GGA-PBEsol predicts that BaAsF(0 1 0) [C2/m, monoclinic] (8.9 Å film) (remark: doubtful: the cell may not be fully relaxed) has a computed bandgap energy of 0.00 eV.

GGA-PBEsol predicts that a neutral Mo vacancy in MoSiC2 [P-4m2] (32-atom cell, from the pure elements) has an E_f of 2.24 eV.

r²SCAN predicts that the calcium cobalt oxide Ca2Co3O5 [Cmmm, orthorhombic] has a density of states within about 0.4 eV of the Fermi energy of 0.377 states/eV per atom, an electron spin polarization in an energy window around EF of -65.22 % and a largest atomic spin magnetic moment of 2.373 μ_B.

r²SCAN gives Ga-site Sn in molybdenum manganese gallium carbide MoMnGaC [P-3m1, trigonal] (1 in 8) a substitution energy E_sub of 0.94 eV.

r²SCAN gives In-site Pt in indium mononitride [F-43m, cubic] (1 in 27) a substitution energy E_sub of 4.18 eV.

HSE12+SOC predicts that the indium aluminum telluride InAlTe3 [P21/c, monoclinic] has a computed lowest direct bandgap of 1.482 eV.

GGA-PBEsol predicts that O-site As (site 2 of 2) in trilead tetraoxide [P42/mbc, tetragonal] (1 in 16) (remark: doubtful) has a computed largest spacing between adjacent energy levels near the Fermi level of 0.562 eV. Experiment gives undoped Pb3O4 (P42/mbc) a band gap of 2.1 eV (powder, optical).

BLYP+D3(BJ) gives Ca4BiTe2Br [Cccm, orthorhombic] a computed bandgap energy of 0.63 eV.

r2SCAN+SOC gives Zr substituting for Ti in MgTiCu4 [F-43m] (1 in 4) a density of states within about 0.4 eV of the Fermi energy of 0.580 states/eV per atom.

MACE-MPA-0 (machine-learned potential) gives Ti8MnWCo2 [C2/m] a K0 of 147 GPa.

HSE gives a (110) film of Al2SbBi (about 9 Å thick) an electron affinity (EA) of 3.85 eV.

DD-PBE0 gives Sc-site La in ScSb3S6 [P21/m, monoclinic] (1 in 4) a computed largest spacing between adjacent energy levels near the Fermi level of 1.331 eV and a computed HOMO-LUMO energy gap ΔEHL of 1.331 eV.

SevenNet-l3i5 (machine-learned potential) gives a neutral Fe monovacancy in iron(IV) chloride [Cmmm, orthorhombic] (40-atom cell, Fe-rich) (remark: doubtful: it includes the strain energy of another functional's geometry) an E_f of 4.86 eV.

DFT-LDA gives the (10-10) facet of molybdenum cobalt nickel silicide Mo2CoNi2Si4 [P-3m1, trigonal] (9.8 Å film) a work function φ of 4.82 eV.

HSE gives the (0 1 0) facet of iron zirconium silicide Fe2Zr3Si4 [C2/m, monoclinic] (7.8 Å film) (remark: doubtful: it includes the strain energy of another functional's geometry) a surface energy of 1.32 J m⁻².

GAM predicts that LaZnAsN [P63mc, hexagonal] has a density of states within about 0.2 eV of the Fermi energy of 0.993 states/eV per atom.